First-principles data

AsI3 in Pnma / r2SCAN+rVV10 / lattice energy 88.7 kJ/mol
SiO2 in I-42d / PBE / computed least direct gap 5.78 eV; vs measured: SiO2 (P42/mnm): optical gap = 8.75 eV (single crystal, 290 K, optical absorption threshold)
ULu3N4 in I4/mmm / r2SCAN / formation energy -1.90 eV per atom
VCuCs2S4 in C2/c / r2SCAN+rVV10 / volume 27.9 Å³ per atom